Simulation summary

When GaAlY$_6$N$_8$ (space group C2/m) is calculated with PET-OMAD-S (machine-learned potential), the lowest optical phonon at the zone centre (negative if imaginary) is 67.61 cm⁻¹. We ran GGA-PBE on Ca$_3$SSe$_2$ (space group P$\bar{6}$m2) (25% unlike-species pairs, P$\bar{6}$m2 ordering) and found that its formation energy is -1.99 eV/atom. As measured, Si0.75Ge0.25 (diamond-type random alloy, Fd-3m) has a highest zone-centre phonon of 502 cm⁻¹ (film, 300 K, Raman scattering). When GeSi3 (space group P-4m2) is calculated with GGA-PBEsol (remark: without LO-TO splitting), the highest zone-center phonon frequency is 485 cm-1. When YSc4AlN6 (space group Pm) (+2.4% shear strain between [001] and [010]) is calculated with GGA-PBEsol, the mean distance to the nearest neighbour is 2.172 Å, the shortest distance from Al to its first shell of neighbours is 2.098 Å and the longest distance from Al to its first shell of neighbours is 2.198 Å. When AlInMn (space group Fmmm) (under biaxial strain of -2.4% in the (010) plane) is calculated with PET-OMat-S (machine-learned potential), the volume is 17.7 Å³/atom. We ran rev-vdW-DF2 on SnTiSe2Te2 (space group P3m1) and found that its volume is 26.9 Å³/atom. When GeSi$_2$O$_6$ (space group C222) ((001) biaxial strain, ε$_∥$ = +2.4%, ε$_⊥$ = 0) is calculated with GGA-PBEsol, the energy relative to the unstrained cell is 12.41 meV/atom and the mean in-plane stress, positive in tension is 5.641 GPa. When Mn$_2$SiB (space group Pmn2$_1$) is calculated with GGA-PBEsol, the density is 6.167 g/cm³, the mean distance to the nearest neighbour is 2.125 Å, the lattice constant a is 3.036 Å, the lattice constant b is 5.996 Å, the lattice constant c is 4.402 Å and the mean distance from the Si site to its 9 nearest neighbours is 2.301 Å. We ran GGA-PBE on WMoN2 (space group Pnnm) (+1.6% biaxial strain in the (001) plane) and found that its lattice constant a is 5.029 Å, its lattice constant b is 5.841 Å, its lattice constant c is 2.822 Å, its density is 12.33 g/cm³, its mean distance to the nearest neighbour is 2.201 Å and its shortest distance from Mo to its first shell of neighbours is 2.205 Å. When SnSi$_5$ (space group C2/m) (under biaxial strain of -3% in the (100) plane) is calculated with DFT-LDA, the volume is 21.0 Å³/atom. We ran GGA-PBEsol on Ni$_3$Pt$_3$Fe$_2$ (space group P4mm) and found that its formation energy is -0.12 eV/atom. When CsCl-type LiAg (space group Pm$\bar{3}$m) is calculated with DFT-LDA, the calculated band gap is 0.00 eV.